Simulation summary

Hf3Sn (Cmcm) | SevenNet-0 (machine-learned potential) (remark: doubtful) | formation energy from the elements -0.26 eV/atom
PbWO4 (I4_1/amd) | WC | formation energy from the elements -1.89 eV/atom; vs experiment: PbWO4 (I41/a): formation enthalpy -1121 kJ/mol (298 K, Kubaschewski's thermochemical tables)
PtTi (R-3m) | GGA-PBEsol | formation energy from the elements -0.58 eV/atom
CsRb3Cd4O2Se4 (P1) | HSE (remark: doubtful: it includes the strain energy of another functional's geometry) | formation energy from the elements -1.08 eV/atom
SrInVF6 (P312) | HSE | formation energy from the elements -3.20 eV/atom
W2Sn3S6Se4 (P3m1) | r²SCAN+rVV10 | formation energy from the elements -0.43 eV/atom
Ir2NiCuAl4 (Amm2) | AM05 (remark: doubtful: it includes the strain energy of another functional's geometry) | formation energy from the elements -0.69 eV/atom
Pb2Ge3Se5 (R-3m) | r²SCAN+rVV10 | formation energy from the elements -0.34 eV/atom
KTiF2Cl2 (P4/mmm) | GGA-PBEsol | formation energy from the elements -2.55 eV/atom
In3Al2As3Sb2 (Imm2) | GGA-PBEsol | formation energy from the elements -0.18 eV/atom
Sc2FeAl4Si2 (I4/mmm) | DFT-LDA | formation energy from the elements -0.56 eV/atom
Zn5SnSe4Te2 (Pmm2) | GGA-PBEsol | formation energy from the elements -0.13 eV/atom
TlSbF6 (R-3m), starting from the R-3m structure | r²SCAN | formation energy from the elements -2.50 eV/atom
WSnS2Se2 (P-3m1) | RPA@r²SCAN (remark: doubtful: it includes the strain energy of another functional's geometry) | formation energy from the elements -0.40 eV/atom
TiNbCo5Ni (Pmm2) | DFT-LDA (remark: doubtful) | formation energy from the elements -0.33 eV/atom
Ag2BiScSe4 (Amm2) | WC | formation energy from the elements -0.54 eV/atom
ordered NbW0.5Mo2.5 (Imm2) | MACE-MPA-0 (machine-learned potential) | formation energy from the elements -0.06 eV/atom
Ga3AlNSb3 (R3m) | DFT-LDA (remark: doubtful: it includes the strain energy of another functional's geometry) | formation energy from the elements 0.09 eV/atom
Mg3Zn3S2Se4 (Cm) | HSE | formation energy from the elements -1.17 eV/atom
MgMnSTe (P4/mmm) | vdW-DF-cx (remark: not the ground state; doubtful: it includes the strain energy of another functional's geometry) | formation energy from the elements -0.63 eV/atom
Pd2CuSn (Pmmm) | GGA-PBEsol | formation energy from the elements -0.37 eV/atom
V5Re6Si (Cmmm) | GGA-PBEsol | formation energy from the elements -0.33 eV/atom
Hf3PAs (Cmcm) | HSE | formation energy from the elements -0.93 eV/atom
CSe2 (P-3m1) | rVV10 | formation energy from the elements 1.39 eV/atom